Simulation summary

PBE run on MoAs (I41md), (110) surface, 7.1 Å film finished: calculated VBM–CBM gap = 0.00 eV
HSE06@PBE run on Sn2S3Se (Cm), 2D slab, 4-layer finished: calculated VBM–CBM gap = 1.48 eV
PBEsol run on WVSi4 (110) surface (C2/m), film thickness 11.7 Å finished: calculated VBM–CBM gap = 0.00 eV
LAK run on GaIn2Sb3 (Imm2) finished: calculated VBM–CBM gap = 0.28 eV
LDA run on rutile germanium dioxide (100) surface (P4_2/mnm), film thickness 4.4 Å finished: calculated VBM–CBM gap = 2.63 eV [measured: bulk GeO2 (rutile, P42/mnm): band gap 4.68 eV (10 K, optical absorption)]
r²SCAN run on Pt2PdCs2Se4 (Fmmm) finished: calculated VBM–CBM gap = 0.99 eV
r²SCAN run on TaMo3Se5S3, sheet finished: calculated VBM–CBM gap = 0.00 eV
PBEsol run on Pt2GeSi (P4mm) finished: calculated VBM–CBM gap = 0.00 eV
PBE0@PBE run on ZrCl4 (zirconium tetrachloride) (P2/c) finished: calculated VBM–CBM gap = 5.94 eV
PBEsol+U run on chalcopyrite CuInS2 (I-42d) finished: calculated VBM–CBM gap = 0.40 eV [measured: band gap 1.5 eV (tetragonal, direct)]
HSE06@PBE run on 2H-silicon carbide (10-10) surface, film thickness: 10.6 Å, termination: H finished: calculated VBM–CBM gap = 3.70 eV [measured: bulk SiC (2H, P63mc): band gap 3.35 eV (indirect)]
HSE06 run on tiemannite (mercury selenide), (110) facet, film thickness 4.3 Å finished: calculated VBM–CBM gap = 1.91 eV [measured: bulk HgSe (F-43m): band gap 0.0 eV (zero-gap material)]
SCAN run on Ge (germanium) (P6_3/mmc), (0001) facet, film thickness 12.0 Å finished: calculated VBM–CBM gap = 0.00 eV
HSE06@PBE run on Ga3As2Sb (100) surface (Imm2), film thickness 4.1 Å finished: calculated VBM–CBM gap = 2.00 eV
PBEsol run on MoVN2 (11-20) surface (P-6m2), film thickness 8.5 Å finished: calculated VBM–CBM gap = 0.00 eV
HSE03 run on SnTiO4 (100) surface (I-4m2), film thickness 7.7 Å finished: calculated VBM–CBM gap = 4.00 eV
HSE06 run on Mg3P2 (magnesium phosphide) (P-3m1), (10-11) facet, film thickness 12.5 Å finished: calculated VBM–CBM gap = 2.13 eV [measured: bulk Mg3P2 (Ia-3): band gap 1.6 eV (approximate value)]
HSE06 run on CdMnS2 (R3m) (remark: not the ground state) finished: calculated VBM–CBM gap = 1.91 eV [measured: Mn0.5Cd0.5S (alloy): optical gap 2.24 eV (powder, direct-gap plot, (αhν)^2, diffuse reflectance Tauc plot)]
PBE run on Co3FeTi4 (Im-3m) finished: calculated VBM–CBM gap = 0.00 eV
PBEsol run on MgZnO2 (R3m) finished: calculated VBM–CBM gap = 1.68 eV [measured: Mg0.5Zn0.5O (alloy): band gap 4.5 eV (film, metastable solid solution)]
HSE06@PBE run on diamond cubic silicon (001) surface, film thickness: 12.2 Å, termination: H finished: calculated VBM–CBM gap = 1.73 eV [measured: bulk Si (crystalline, Fd-3m): band gap 1.1 eV]
GW (G₀W₀@PBEsol) run on PbSnCo2Nb2 (P-4m2) finished: calculated VBM–CBM gap = 0.91 eV
PBEsol run on beta-silicon nitride finished: calculated VBM–CBM gap = 4.14 eV [measured: Si3N4 (amorphous): band gap 4.8 eV (photoelectron spectroscopy)]
PBEsol run on NbTiZr (P-6m2) finished: calculated VBM–CBM gap = 0.00 eV
HSE06@PBE run on Al2GaInN4 (I-4) finished: calculated VBM–CBM gap = 3.10 eV
PBE run on ZnCdTe2 (R3m) finished: calculated VBM–CBM gap = 0.66 eV
HSE06 run on Al2InScN4 (11-20) surface (P3m1), film thickness 8.3 Å finished: calculated VBM–CBM gap = 2.48 eV
PBEsol run on Ni2Ge (dinickel germanide) (P6_3/mmc) finished: calculated VBM–CBM gap = 0.00 eV
LDA run on LaOBiSeS, 2D slab finished: calculated VBM–CBM gap = 0.86 eV
HSE06 run on SnGeBi4Te8 (Cm) (remark: doubtful: the step to a band edge, which was taken from another method's bands, may not hold here) finished: calculated VBM–CBM gap = 0.23 eV
LDA run on Nb3TaLi2Na2O12 (R3) finished: calculated VBM–CBM gap = 3.00 eV
vdW-DF-cx run on SnAuNi2 (Cmcm) finished: calculated VBM–CBM gap = 0.00 eV